How well do first-principles methods describe C8H6Cl2Cu2N4 (P21/c)?

Volume: calculated: r²SCAN+rVV10 11.31 Å³/atom | experiment: 11.96 Å³/atom (296 K, diffraction)